When bulk CaTaNO2 (orthorhombic perovskite, Pnma) is measured, the band gap is 2.4 eV (powder, diffuse reflectance). HSE predicts that the (100) surface of CaTaNO2 (I4/mcm) (10.9 Å film) has a calculated energy gap of 2.85 eV.